crystal, symmetry, measured, method, result
cubic In₂O₃, -, volume = 12.94 Å³/atom (diffraction), r²SCAN, V/N 13.1 Å³/atom
Al1 In1 S2, P3m1, -, "r2SCAN with independent particles and HSE06's gap, at long wavelengths", long-wavelength birefringence in the independent-particle approximation 0.195; long-wavelength refractive index (IPA) 2.62